DFT results

Crystal  Space group  Case  Method  Volume per atom [Å³/atom]  experiment
orthorhombic O9 Sn1 Sr3 Zr2  Cmmm  external pressure of 12 GPa  revTPSS  13.2  -
orthorhombic Co3 Ga9 Lu2  Cmcm  -  PBE  15.5  -
monoclinic Co1 O4 Zn3  Pm  -  MACE-MPA-0 (machine-learned potential)  12.4  -
monoclinic As4 B1 Ga2 In1  Pm  -  GFN1-xTB (tight binding)  21.2  -
trigonal Al3 Ni1 Pt4  P3m1  -  PBEsol  14.2  -
rock-salt TaC  Fm-3m  -  PBEsol  11.0  volume = 11.04 Å³/atom (diffraction)
tetragonal SrRuO3  I4/mcm  -1.2% strain applied along the [100] axis  PBEsol  11.9  unstrained SrRuO3 (Pnma): volume = 12.08 Å³/atom (diffraction)
monoclinic Co1 F4 Li1  P2_1/c  -2% strain applied along the [010] axis  SevenNet-l3i5 (machine-learned potential)  11.2  unstrained Co1 F4 Li1 (P21/c): volume = 10.61 Å³/atom (diffraction)
delta-NbN  -  -  PBE  10.9  volume = 10.57 Å³/atom (diffraction)
orthorhombic Al1 B1 N2  Pmm2  -  rev-vdW-DF2  11.8  -
layered perovskite Sr2Nb2O7  Cmc2_1  biaxial ε∥ = -0.5%, (100) plane  r2SCAN  13.8  unstrained Sr2Nb2O7 (Cmc21): volume = 13.58 Å³/atom (diffraction)
monoclinic Hf1 O4 Zr1  Pc  -  PBEsol  11.5  -